DFT results

Calculations on zinc-blende cadmium sulphide (+2% uniaxial strain along [001]) with r2SCAN+D3(BJ) yield an atomic volume of 25.0 Å³ per atom. In the lab, unstrained CdS (F-43m) shows a volume of 24.81 Å³/atom (diffraction).
With MS0, we obtain for the Ag-Ni-Ga-Al compound AgNiGaAl (No. 99) an atomic volume of 13.8 Å³ per atom.
Calculations on BaAuGe3 (I4mm) with DFT-PBEsol yield an atomic volume of 22.1 Å³ per atom.
With optB88-vdW, we obtain for Li₂InGaSe₄ (lithium indium gallium selenide) (No. 82) (at 3 GPa) an atomic volume of 23.6 Å³ per atom.
With PET-MAD-S 1.6 (machine-learned potential), we obtain for Y₆WO₁₂ (yttrium tungsten oxide) (No. 148) an atomic volume of 13.5 Å³ per atom. Experimentally, it has a volume of 13.45 Å³/atom (diffraction).
With PET-MAD-S 1.6 (machine-learned potential), we obtain for Rb₄ZnAs₂ (rubidium zinc arsenide) (No. 166) an atomic volume of 40.8 Å³ per atom.
With r2SCAN+rVV10, we obtain for NiCuTe (nickel copper telluride) (No. 216) an atomic volume of 16.3 Å³ per atom.
Calculations on hexagonal lithium peroxide (No. 194) with DFT (LDA) yield an atomic volume of 7.5 Å³ per atom. When it is measured, the volume is 8.47 Å³/atom (diffraction).
Calculations on MoN2 (P-6m2) (-3% biaxial strain in the (0001) plane) with OFR2 yield an atomic volume of 9.0 Å³ per atom.
Calculations on SnZrI4Cl2 (P-1) with CAM-B3LYP yield an atomic volume of 40.5 Å³ per atom.
Calculations on Au3VSe4 (P-43m) (-0.75% biaxial strain in the (110) plane) with PET-MAD-S 1.6 (machine-learned potential) yield an atomic volume of 26.3 Å³ per atom.
Calculations on silicon disulfide (No. 33) (+1.5% biaxial strain in the (001) plane) with DFT-PBEsol yield an atomic volume of 22.0 Å³ per atom. When unstrained SiS2 (I-42d) is measured, the volume is 21.34 Å³/atom (diffraction).